First-principles data

HfTi2Te3H6 (#8)
functional: PET-MAD-S 1.6 (machine-learned potential)
E_form: -0.44 eV per atom

Zr4V3CrGe4 (C2/m), at 15 GPa
functional: HISS
volume per atom: 15.2 Å^3/atom

TiAl3-type TaPd3
functional: EAM (force field)
volume per atom: 15.7 Å^3/atom
experiment: volume 15.01 Å³/atom (diffraction)

TlCdFBr2 (#11), (001)-plane biaxial strain: -0.5%
functional: r2SCAN+rVV10
calculated Eg (direct): 3.692 eV

ordered In0.5Ga0.5P0.25As0.75 (#156), pressure: 4 GPa
functional: WC
calculated band-gap energy: 0.00 eV

black phosphorus (P), -2.25% strain applied along the [100] axis
functional: HSE06+D3(BJ)
energy difference ΔE with respect to the unstrained lattice: 5.239 meV atom⁻¹
σ (uniaxial, tension positive): -4.322 GPa

ordered In0.2Ga0.8P0.2As0.8 (#8)
functional: DFT (PBEsol)
volume per atom: 23.1 Å^3/atom

LiInTe2 (#164), pressure: 6 GPa
functional: r2SCAN meta-GGA
volume per atom: 24.1 Å^3/atom

LaNiZnGe2 (#119)
functional: HISS+SOC
calculated band-gap energy: 0.00 eV

AgAuSn2 (#123)
functional: HSEsol
electronic density of states near the Fermi level (within about 0.2 eV): 0.331 states/eV per atom

HgHfCl6 (#148)
functional: HSE06 hybrid DFT
calculated band-gap energy: 3.45 eV

ZrTiPt (#74)
functional: PET-OMAD-S (machine-learned potential)
lowest q = 0 optical phonon frequency ν_opt (minus sign if imaginary): 61.47 cm-1

Sc4N3 (#221)
functional: DFT (PBEsol)
bulk modulus B0: 175 GPa

Zr3Co4Ge4 (#71), (001)-plane biaxial strain: -2.4%
functional: DFT-LDA
electronic density of states near the Fermi level (within about 0.4 eV): 0.705 states/eV per atom

ZrSn2S2Se4 (#156)
functional: HSE06+D3(BJ)
electron effective mass m*: 0.52 m_0

CdP2 (#33), (001)-plane biaxial strain: +1.2%
functional: r2SCAN meta-GGA
lowest q = 0 optical phonon frequency ν_opt (minus sign if imaginary): 57.14 cm-1